- Ta6AgAl in Pm-3, #200: DFT-PBEsol computed E_gap 0.0 eV
- AlVC2 in P3m1, #156: AM05 magnetic moment 0.0 Bohr magnetons per atom
- Ag3Cu3Sn2 in Pmm2, #25: revTPSS density of electronic states g(E) within roughly 0.2 eV on either side of the Fermi level 0.258 states/eV per atom
- Au (gold): SCAN density of electronic states g(E) within roughly 0.2 eV on either side of the Fermi level 0.275 states/eV per atom, mean Fermi velocity ⟨vF⟩ 13.93 10⁵ m/s
- PdCoOS in R3m, #160, (11-20) biaxial strain, ε∥ = +2%, ε⊥ = 0: DFT-PBEsol mean Fermi velocity ⟨vF⟩ 2.506 10⁵ m/s, energy relative to the unstrained structure 13.88 meV atom⁻¹, average in-plane stress (σxx + σyy)/2 (tensile > 0) 8.601 GPa
- MgPbZnS3 in Imm2, #44, at 2 GPa: PBE0@PBE computed minimum direct energy gap 2.909 eV
- K2In3Ga3 in R3m, #160: DFT-PBEsol V/N 25 Å³/atom
- GaSe (gallium selenide), nanosheet: DFT-PBE CBM depth below vacuum 4.0 eV
- ZrWN2 in P-6, -1% biaxial strain in the (10-10) plane: MACE-MPA-0 (machine-learned potential) V/N 12 Å³/atom
- GeSi3O8 in Immm, #71: DFT-HSE06 computed minimum direct energy gap 5.427 eV
- LaBiFe2O6 in R3: PW91 (remark: doubtful: it includes the strain energy of another functional's geometry) formation energy from the elements -1.8 eV per atom
- cubic lead hafnate in Pm-3m, #221: DFT-HSE06 computed minimum direct energy gap 3.533 eV [experiment: PbHfO3 (perovskite, Pbam): band gap 3.4 eV (optical measurement)]